Simulation summary

Q: What does PET-OMAD-S (machine-learned potential) give for Pb2CdHgSn4Se8 in P2/m?
A: The B_0 is 54 GPa.

Q: What does DFT (PBEsol) give for Hf substituting for Ti in Ag2Cu2TiS4 in I-42m (1 in 4)?
A: The ΔE_sub is 0.2 eV.

Q: What does HSE06 hybrid DFT give for the (010) surface of InBi in Pmmn (11.3 Å film)?
A: The calculated energy band gap is 0.0 eV.

Q: What does HSE06 hybrid DFT give for the V2BaO6 (010) surface in #12 (5.6 Å thick layer)?
A: The calculated minimum direct band gap is 4.702 eV.

Q: What does r²SCAN+D3(BJ) give for Rb substituting for Ba in BaSrSi in Pnma (1 in 8)?
A: The calculated widest DOS gap near the Fermi level E_F is 0.232 eV and the calculated highest occupied to lowest unoccupied eigenvalue gap is 0.000 eV.

Task: estimate the HSE06 hybrid DFT result for In substituting for Tl in Bi2TlCl7 in #2 (1/4 substitution).
Answer: lattice constant a 7.362 angstrom, lattice parameter b 8.839 angstrom, lattice parameter c 11.00 angstrom, mean distance between the dopant and its 7 nearest neighbours 3.395 angstrom and atomic volume change ΔΩ/Ω_0 0.004 %

Task: estimate the r²SCAN+rVV10 result for the ScCsS2 (11-20) surface in #194 (9.6 Å thick layer).
Answer: surface formation energy 0.6 J/m^2

Task: estimate the DFT (PBEsol) result for Pb substituting for Ag (site 2 of 4) in Ag7Cu2 in P-3m1 (1 in 28) (remark: doubtful).
Answer: ΔE_sub 0.6 eV

Q: What does SevenNet-l3i5 (machine-learned potential) give for the CoTa4P (101) surface in #124 (5.7 Å thick layer)?
A: The surface formation energy is 2.1 J/m^2.

Task: estimate the MS-B86bl result for the SnBa3Cl2 (001) surface in #71 (13.7 Å thick layer).
Answer: valence band maximum below the vacuum level 1.4 eV

Q: What does rVV10 give for a neutral Li interstitial defect in Pt5S4Se6 in #156 (periodic cell with 60 atoms)?
A: The density of states N(E) averaged over approximately E_F ± 0.4 eV is 0.280 states/eV per atom.

Q: What does optB86b-vdW give for a neutral H interstitial in Cr3B2 in P4/mbm (30-atom cell, B-rich) (remark: doubtful: it includes the strain energy of another functional's geometry)?
A: The E_form is 0.7 eV.

Q: What does r2SCAN meta-GGA give for Zn substituting for As (7-fold site) in Sc3As2 in #62 (1/16 substitution)?
A: The lattice constant a is 7.141 angstrom, the lattice parameter b is 3.883 angstrom, the lattice parameter c is 14.79 angstrom, the mean distance between the dopant and its 7 nearest neighbours is 2.788 angstrom and the atomic volume change ΔΩ/Ω_0 is 0.257 %.

Task: estimate the r2SCAN meta-GGA result for MoCuAl2 in Cmmm.
Answer: density of states N(E) averaged over approximately E_F ± 0.4 eV 0.366 states/eV per atom

Q: What does DFT (PBEsol) give for the (010) surface of WMoGe4 in Cmmm (16.4 Å film)?
A: The surface formation energy is 1.8 J/m^2.

Task: estimate the optB88-vdW result for the (10-10) surface of hcp Ba in P63/mmc (11.3 Å film).
Answer: density of states N(E) averaged over approximately E_F ± 0.2 eV 1.411 states/eV per atom

Q: What does r2SCAN meta-GGA give for As substituting for P in H2MnP2O7 in #15 (1/8 substitution) (remark: doubtful)?
A: The ΔE_sub is 4.0 eV.

Task: estimate the r2SCAN meta-GGA result for In5Se in Cm.
Answer: density of states N(E) averaged over approximately E_F ± 0.2 eV 0.364 states/eV per atom

Task: estimate the HSE06 hybrid DFT result for AuMgRbTe2 in #67.
Answer: formation energy -0.9 eV per atom

Q: What does SG4 give for a (001) film of Mo2V6Nb (slab thickness of about 9 Å, surface indexed in the ordered cell)?
A: The calculated energy band gap is 0.0 eV.

Q: What does PET-OMAD-S (machine-learned potential) give for Au2ZrMg3 in #26 (remark: doubtful: it relaxed to a cell whose proportions differ from the given one's by over 8%)?
A: The B_0 is 65 GPa.

Q: What does DFT (PBEsol) give for Ba2DyNbO6 in Fm-3m (remark: doubtful)?
A: The density of states N(E) averaged over approximately E_F ± 0.4 eV is 0.455 states/eV per atom.

As measured, PdBaSi3 (I4mm) has a = 4.396 Å (X-ray powder diffraction).
Task: estimate the r2SCAN meta-GGA result for PdBaSi3 in #107.
Answer: lattice constant a 4.408 angstrom, lattice parameter c 10.27 angstrom, ρ 5.462 g/cc, ⟨d_NN⟩ 2.661 angstrom and minimum distance between any two atoms 2.465 angstrom

Q: What does AM05 give for the In3Pd2Hf3 (10-10) surface in #189 (19.3 Å thick layer) (remark: doubtful: it includes the strain energy of another functional's geometry)?
A: The surface formation energy is 1.9 J/m^2.

Task: estimate the HSEsol result for the CaRb2Cl2I2 (100) surface in #139 (13.3 Å thick layer).
Answer: calculated energy band gap 4.6 eV

Task: estimate the HISS result for Pt2Co in #139.
Answer: density of states N(E) averaged over approximately E_F ± 0.2 eV 0.306 states/eV per atom, spin polarization near E_F -11.71 % and largest on-site spin moment 2.471 μB

Task: estimate the r2SCAN meta-GGA result for Co substituting for Cu in CuLaO2 in #194 (1/8 substitution).
Answer: ΔE_sub 0.4 eV

Q: What does DFT (PBEsol) give for Ga2IrLa5 in #55?
A: The V/N is 28 Å3/atom.

Q: What does r2SCAN meta-GGA give for a neutral vacant Hg site in ZnHgCd2S4 in #82 (periodic cell with 32 atoms)?
A: The avg. 1NN radial relaxation around the defect (+ outward, − inward) is -0.087 angstrom and the maximum displacement of a host atom from its unrelaxed position is 0.112 angstrom.

When NiSi (Pnma) is measured, the work function is 4.82 eV.
Task: estimate the r²SCAN+rVV10 result for the NiSi (110) surface in #59 (8.8 Å thick layer).
Answer: work function φ 4.9 eV

Q: What does r²SCAN+D3(BJ)-ATM give for La substituting for Ba in BiBa4Se2 in #141 (1/16 substitution)?
A: The density of states N(E) averaged over approximately E_F ± 0.4 eV is 0.676 states/eV per atom.

Task: estimate the r²SCAN+SOC result for GaHf4Si in #97.
Answer: V/N 19 Å3/atom